First-principles data

When Al2AsSb (R3m) is calculated with PBEsol, the volume is 26 Å³/atom. When C₁₄H₁₆Cu₂N₈S₄ (No. 2) (at 2 GPa) is calculated with rVV10, the lowest optical phonon at the zone centre (negative if imaginary) is 69.33 cm⁻¹. When In3PAs2 (Pm) (Pm order with 50% unlike pairs) is calculated with HISS (remark: doubtful: it includes the strain energy of another functional's geometry), the energy relative to the Pm order with 44% unlike pairs is 0.831 meV/atom. We ran rev-vdW-DF2 on WMoSe4 (P-6m2) (P-6m2 order with 50% unlike pairs) and found that its energy relative to the P-6m2 order with 0% unlike pairs is -1.091 meV/atom. We ran PBEsol on TiCoNi₂ (No. 123) (under biaxial strain of -1% in the (001) plane) and found that its volume is 11 Å³/atom. We ran r2SCAN on NiRhAl4 (P3m1) and found that its density is 5.305 g/cm³, its mean distance to the nearest neighbour is 2.546 Å, its lattice constant a is 2.820 Å, its lattice constant c is 12.25 Å and its mean distance from the Rh site to its 12 nearest neighbours is 2.688 Å. When β-silicon carbide is calculated with PBEsol, the volume is 10 Å³/atom. Experimentally, it has a volume of 10.35 Å³/atom (diffraction). When In₇Te (No. 225) (uniaxial [110] strain of +0.75%) is calculated with HSE06 (remark: doubtful: the k-mesh, or the interpolation on it, may be too coarse), the volume is 28 Å³/atom. We ran PET-OMAD-S (machine-learned potential) on Zn₅Te₂SSe₂ (No. 1) (P1-ordered, unlike-pair fraction 39%) and found that its energy relative to the P1 order with 67% unlike pairs is 0.561 meV/atom. We ran PBEsol on CsScMnI₆ (No. 149) (under biaxial strain of +1.5% in the (0001) plane) and found that its largest spin moment on one atom is 4.319 μB, its magnetocrystalline anisotropy (positive for an easy axis) is 0.009 meV/atom, its magnetocrystalline anisotropy per volume (positive for an easy axis) is 0.030 MJ/m³, its orbital moment of the most magnetic element is 0.029 μB, its energy relative to the unstrained cell is 1.205 meV/atom and its mean in-plane stress, positive in tension is 0.295 GPa. We ran r2SCAN on Ag₇Cu (No. 166) ((0001)-plane biaxial strain: -3%, cell clamped out of plane) and found that its density of states within about 0.2 eV of the Fermi level is 0.246 states/eV per atom and its mean in-plane stress, positive in tension is -9.181 GPa. When Ba₆Mo₂N₆O (No. 148) is calculated with r2SCAN, the hole mass (harmonic mean over directions) is 1.072 m_e, the shear modulus (Hill average) is 24.59 GPa, the Young's modulus (Hill average) is 64.08 GPa, the elastic constant C11 is 100.1 GPa and the elastic constant C12 is 37.29 GPa. We ran vdW-DF on ReSnTeS₂Se (No. 8) (under biaxial strain of +1.5% in the (010) plane) and found that its calculated band gap is 0.0 eV. When Ge₅STe₄ (No. 166) is calculated with MACE-MPA-0 (machine-learned potential), the elastic constant C44 is 50.89 GPa, the Poisson's ratio (Hill average) is 0.247, the longitudinal speed of sound in a polycrystal is 3.990 km/s, the transverse speed of sound in a polycrystal is 2.313 km/s and the elastic Debye temperature is 259.2 K. We ran PBEsol on MnPt₂Ni₃ (No. 47) (at 8 GPa) and found that its longest distance from Ni to its first shell of neighbours is 2.705 Å and its change in volume is -3.582 %. When UCo₄B (No. 191) is calculated with MACE-MPA-0 (machine-learned potential), the formation energy is -0.3 eV/atom. We ran PBEsol on Hf4FeCu3 (Pmmm) (+2.4% biaxial strain in the (001) plane) (remark: doubtful) and found that its energy relative to the unstrained cell is 11.82 meV/atom. When NbW₅Mo₆ (No. 71) is calculated with r2SCAN+rVV10, the density of states within about 0.4 eV of the Fermi level is 0.454 states/eV per atom. When RuCuAl3 (I4mm) (+2.25% shear strain between [110] and [001]) is calculated with SevenNet-0 (machine-learned potential), the energy relative to the unstrained cell is 0.813 meV/atom and the shear stress is 0.826 GPa. We ran optB86b-vdW on Sc₂Ti₆N (No. 225) and found that its density of states within about 0.2 eV of the Fermi level is 1.273 states/eV per atom. When RuPd₈ (No. 139) is calculated with PET-OMat-S (machine-learned potential), the elastic constant C44 is 75.99 GPa, the Poisson's ratio (Hill average) is 0.340, the longitudinal speed of sound in a polycrystal is 4.379 km/s, the transverse speed of sound in a polycrystal is 2.157 km/s and the elastic Debye temperature is 291.4 K. When C₂₀H₁₃Br₂N (No. 2) is calculated with rVV10, the calculated band gap is 2.7 eV. We ran PBEsol on LuF₃ (lutetium fluoride) (No. 221) (uniaxial [001] strain of +2.4%) and found that its static dielectric constant is 7. In the lab, unstrained LuF3 (Pnma) shows a static permittivity of 9.093 (along a, 295 K, polarized infrared reflectance). When Y₂Ni₂O₇ (No. 227) is calculated with AM05 (remark: doubtful: it includes the strain energy of another functional's geometry), the formation energy is -2.1 eV/atom.